DFT-r2SCAN run on MnCo5Ga4 (space group R-3m) (remark: the magnetic order is undecided) finished: magnetic moment per atom = 0.00 μ_B/atom
DFT-HSE06 run on Ruddlesden-Popper Sr3Fe2O6 finished: computed VBM–CBM gap = 3.25 eV
DFT-r2SCAN run on Hf2Zr3In3 (space group Immm) finished: E_f = -0.33 eV atom⁻¹
r2SCAN+rVV10 run on MnSn4 (001) (space group I4/mmm) finished: electron work function = 4.55 eV
DFT-r2SCAN run on Ni3Cu13 (space group Amm2) finished: Young modulus = 160 GPa
DFT-HSE06 run on Ca4MnO5 (space group I4/m) finished: V/N = 13.2 A^3/atom
DFT-r2SCAN run on Sc2Mn12GaGe11 (space group P-6m2) finished: magnetic moment per atom = 0.02 μ_B/atom
AFQMC on cohesion (with the RPA's size correction) run on ScAl2CON (space group R3m) finished: AFQMC atomization energy per atom = 6.20 eV atom⁻¹, fraction of the cohesive energy due to electron correlation = 32 %
DFT-r2SCAN run on Ti4CrCuGe5 (space group I222) finished: E_f = -0.44 eV atom⁻¹
DFT-r2SCAN run on Hf2Co12P7 (space group P-6) finished: ρ = 8.94 g/cm3, energy above the convex hull of competing phases = -36 meV atom⁻¹, atomisation energy per atom = 5.14 eV atom⁻¹, DOS at EF = 0.29 per eV per atom
DFT-r2SCAN run on LaRh3PtB (space group P6/mmm) finished: K0 = 187 GPa
DFT-r2SCAN run on Na2SiTeO6 (space group R3) finished: magnetic moment per atom = 0.00 μ_B/atom
DFT-PBEsol run on A15 Ti3Ir (space group Pm-3n) finished: ρ = 9.17 g/cm3, energy above the convex hull of competing phases = -40 meV atom⁻¹, DOS at EF = 1.47 per eV per atom
DFT-r2SCAN run on Fe7Ni5 (space group C2/m) finished: ρ = 8.37 g/cm3, energy above the convex hull of competing phases = 34 meV atom⁻¹, atomisation energy per atom = 4.72 eV atom⁻¹, DOS at EF = 0.64 per eV per atom
r2SCAN+rVV10 run on Rb2Th(AsO4)2 (space group P21/c) finished: ρ = 5.55 g/cm3, energy above the convex hull of competing phases = -33 meV atom⁻¹, atomisation energy per atom = 5.20 eV atom⁻¹
diffusion Monte Carlo on cohesion (with LDA's fixed nodes, against r2SCAN) run on Mg2BN2Br (space group C2/c) finished: diffusion Monte Carlo correction to the cohesive energy = -0.06 eV atom⁻¹
AFQMC on cohesion (against r2SCAN+rVV10) run on magnesium thioaluminate (space group I-4) finished: change in cohesive energy on going from DFT to auxiliary-field QMC = -0.06 eV atom⁻¹
DFT-r2SCAN run on Ta4Nb4Ru (space group I4/mmm) finished: computed VBM–CBM gap = 0.00 eV
DFT-r2SCAN run on ScPtGa (space group Pnma) finished: modulus of rigidity = 38 GPa, Young modulus = 103 GPa
DFT-r2SCAN run on Si2BP (space group I212121) finished: ρ = 2.64 g/cm3, energy above the convex hull of competing phases = 137 meV atom⁻¹, atomisation energy per atom = 4.83 eV atom⁻¹
r2SCAN+rVV10 run on lithium hexafluorophosphate (space group R-3) finished: E_f = -3.00 eV atom⁻¹; vs experiment: formation enthalpy = -2296 kJ/mol (298.15 K)
r2SCAN+U+rVV10 run on iron oxybromide (space group Pmmn) finished: magnetic moment per atom = 0.00 μ_B/atom
G0W0 from r2SCAN, before the exciton run on MgAl2Te4 (space group I-4) finished: computed G₀W₀ quasiparticle gap (excitonic effects neglected) = 3.60 eV
DFT-r2SCAN run on ordered W0.25Mo0.75 (211) (space group Fm-3m) finished: γ_surf = 3.27 J m-2